Calculated properties

compound & symmetry & case & method & remark & result & experiment \\
\hline
Ga₂ScYO₆ & R3 & in the YScAl₂O₆ lattice & mBJ & - & effective mass of electrons 0.66 m_0 & - \\
Na2CoGeO4 & Pmn21 & +1% biaxial strain in the (100) plane & SevenNet-l3i5 (machine-learned potential) & - & average volume per atom 14.0 Å³/atom & unstrained Na2CoGeO4 (Pc): volume 13.38 Å³/atom (diffraction) \\
CrPS4 & C2/m & -0.75% biaxial strain in the (001) plane & LDA & - & effective mass of electrons 1.34 m_0 & - \\
CoRu₂Mo & P6̄m2 & - & MACE-MPA-0 (machine-learned potential) & without LO-TO splitting & top zone-centre optical mode 200 cm-1 & - \\
ZnMnCd₂Te₄ & Cm & +3% strain applied along the [100] axis & PBEsol & - & average volume per atom 31.9 Å³/atom & - \\
GeSn3S5Se3 & Pm & +0.8% biaxial strain in the (001) plane & PBE0@PBE & - & calculated band gap 1.80 eV & - \\
Ga₂InAlS₆ & R3 & under +3.6% shear between [0001] and [11̄00] & PBE+D3(BJ) & - & directionally averaged hole effective mass (harmonic mean) 0.680 m_0 & - \\
PtSnS₄ & P2/m & (100) in-plane biaxial strain of +0.5% & PET-OMat-S+D3(BJ) (machine-learned potential) & without LO-TO splitting & top zone-centre optical mode 334 cm-1 & - \\
MoWTe₄ & - & free-standing 2D crystal & rev-vdW-DF2 & - & ionisation energy 4.83 eV & - \\
CdPb₄Se₃Te₂ & Cm & - & PET-OMAD-S (machine-learned potential) & without LO-TO splitting & top zone-centre optical mode 146 cm-1 & - \\
Sn₆S & P3̄1c & +1% biaxial strain in (0001), no Poisson relaxation & rev-vdW-DF2 & - & mean nearest-neighbour (NN) spacing 2.877 angstrom; min. S–1NN distance 2.877 angstrom; longest center-to-vertex distance in the S coordination polyhedron 2.877 angstrom & - \\
marcasite-type RuSb₂ & - & (100) in-plane biaxial strain of +1.5% & PET-OMat-S (machine-learned potential) & - & average volume per atom 22.2 Å³/atom & unstrained RuSb2 (Pnnm): volume 21.05 Å³/atom (diffraction) \\
NbTiO₄ & P4̄m2 & under an applied pressure of 2.5 GPa & PBE & - & average volume per atom 10.4 Å³/atom & - \\
Al₃P₂As & Cm & - & MACE-MPA-0 (machine-learned potential) & - & polycrystalline shear modulus in the Voigt-Reuss-Hill approximation 39.38 GPa; VRH-averaged elastic modulus E 103.0 GPa; Poisson's ratio νH in the Hill approximation 0.307; theoretical Vickers hardness (Hv, empirical model) 5.947 GPa; longitudinal wave speed cL in a polycrystal 7.126 km s⁻¹; vt (polycrystal) 3.760 km s⁻¹ & - \\
GeSiO₄ & Cmmm & - & PBE & - & a-axis length 6.126 angstrom; b 6.202 angstrom; cell length c 2.801 angstrom; theoretical density 5.141 g/cm^3; mean nearest-neighbour (NN) spacing 1.823 angstrom & - \\
Ni₃Co & P4/mmm & - & EAM (force field) & - & lowest optical phonon frequency at Γ (imaginary shown as negative) 196.2 cm-1 & - \\
CuCo₇ & C2/m & +1% strain applied along the [001] axis & MEAM (force field) & - & average volume per atom 11.3 Å³/atom & - \\
In2O3 & Fdd2 & - & PET-OMat-S (machine-learned potential) & - & average volume per atom 12.8 Å³/atom & In2O3 (R-3c): volume 12.61 Å³/atom (diffraction) \\
L11 CuNi & - & - & r2SCAN & - & E_f 0.05 eV atom⁻¹ & - \\
Ni4TiSiO8 & F-43m & on the lattice of Ni4TiGeO8 & MACE-MPA-0 (machine-learned potential) & without LO-TO splitting & top zone-centre optical mode 724 cm-1 & - \\
WHfO₄ & Pmn2₁ & (001) in-plane biaxial strain of -1.2% & WC & - & DOS near EF (about ±0.4 eV) 0.314 states/eV per atom; strain energy 2.542 meV/atom; direction-averaged in-plane stress σip (positive for tension) -2.858 GPa & - \\
Nb₃Hf₂Ti₃Si₈ & Pmm2 & - & PBE & - & E_f -0.43 eV atom⁻¹ & - \\
InGa4P3As2 & R3m & +2% biaxial strain in the (10-10) plane & r2SCAN & - & calculated band gap 0.89 eV & - \\
Bi₂Pd₂ZrSr & R3m & +0.5% strain applied along the [11̄00] axis & PET-OMAD-S (machine-learned potential) & - & average volume per atom 24.8 Å³/atom & - \\
kotulskite (PdTe) & P63/mmc & - & r2SCAN & - & E_f -0.36 eV atom⁻¹ & formation enthalpy -37.7 kJ/mol (kotulskite, 298.15 K) \\
HgS & P6₃mc & - & PBEsol & - & lowest optical phonon frequency at Γ (imaginary shown as negative) 22.44 cm-1 & - \\
LiF₂H & R3̄m & (0001) in-plane biaxial strain of +2% & PET-OMat-S (machine-learned potential) & - & strain energy 1.474 meV/atom; direction-averaged in-plane stress σip (positive for tension) 1.292 GPa & - \\
VHf₃C₄ & Pm3̄m & - & rev-vdW-DF2 & - & DOS near EF (about ±0.2 eV) 0.339 states/eV per atom & - \\
Pb₂AsTaO₆ & Amm2 & -2% strain applied along the [001] axis & PBEsol & - & a-axis length 8.181 angstrom; b 5.786 angstrom; cell length c 6.070 angstrom; theoretical density 8.856 g/cm^3; mean nearest-neighbour (NN) spacing 1.962 angstrom; min. As–1NN distance 1.795 angstrom & - \\
spinel Cr₂NiO₄ & Fd3̄m & - & LDA & - & net magnetic moment μ 0.57 Bohr magnetons per atom & saturation moment per atom 0.0471 μB (spinel, 4 K) \\
L21 Co₂MnSi & - & - & PBEsol & - & a-axis length 5.577 angstrom; theoretical density 7.694 g/cm^3; mean nearest-neighbour (NN) spacing 2.415 angstrom & a = 5.65 Å (polycrystal, X-ray diffraction) \\
MoW₂TaSe₈ & P3m1 & (0001) in-plane biaxial strain of -3.6% & LDA & - & DOS near EF (about ±0.4 eV) 0.257 states/eV per atom & - \\